Calculated properties

With PBEsol, we obtain for Sc4GaAl3N8 (Pm) (+1% uniaxial strain along [100]) a cell volume per atom of 10.1 Å^3/atom.
With PET-OMAD-S (machine-learned potential), we obtain for Li6SiWO8 (P-42m, no. 111) a cell volume per atom of 17.6 Å^3/atom.
Calculations on Nb4C3Si (P6_3/mmc, no. 194) with PBEsol yield a cell volume per atom of 12.3 Å^3/atom.
With PBE, we obtain for Si3Ge3N8 (C2, no. 5) a cell volume per atom of 10.8 Å^3/atom.
With PET-MAD-S 1.6 (machine-learned potential), we obtain for HgSnBi2 (R3m) a cell volume per atom of 38.5 Å^3/atom.
Calculations on TiRuO3 (titanium ruthenium oxide) (R3c, no. 161) (-2% biaxial strain in the (0001) plane) with r2SCAN yield a cell volume per atom of 10.1 Å^3/atom.
Calculations on TiNbO4 (titanium niobium oxide) (I-4m2, no. 119) (+0.8% uniaxial strain along [110]) with PBEsol yield a cell volume per atom of 12.1 Å^3/atom.
With PBEsol, we obtain for intermetallic Ag5AuSn2 (Amm2, no. 38) a cell volume per atom of 18.2 Å^3/atom.
Calculations on Sn3SiC4 (P-43m, no. 215) with PBE yield a cell volume per atom of 14.7 Å^3/atom.
Calculations on Sr3P4 (strontium phosphide) (Fdd2, no. 43) with PBE yield a cell volume per atom of 26.6 Å^3/atom. Experimentally, it has a volume of 25.90 Å³/atom (diffraction).
Calculations on K2OsBr6 (Fm-3m) (-2% uniaxial strain along [001]) with PBEsol yield a cell volume per atom of 29.4 Å^3/atom. Measurements on unstrained K2OsBr6 (Fm-3m) find a volume of 30.35 Å³/atom (diffraction).
Calculations on Sc3GaN4 (scandium gallium nitride) (P4/mmm, no. 123) with SevenNet-0 (machine-learned potential) yield a cell volume per atom of 11.0 Å^3/atom.
With LDA, we obtain for Na4ZrCO6 (C2, no. 5) (+3% biaxial strain in the (010) plane) a cell volume per atom of 13.5 Å^3/atom.
Calculations on ReCl6 (R-3) (-2% uniaxial strain along [0001]) with r2SCAN+rVV10 yield a cell volume per atom of 23.3 Å^3/atom.
With PET-OMat-S+D3(BJ) (machine-learned potential), we obtain for InGaSeTe (P-6m2, no. 187) a cell volume per atom of 29.7 Å^3/atom.
Calculations on Cd3HgTe4 (cadmium mercury telluride) (P-43m, no. 215) with LDA yield a cell volume per atom of 33.2 Å^3/atom.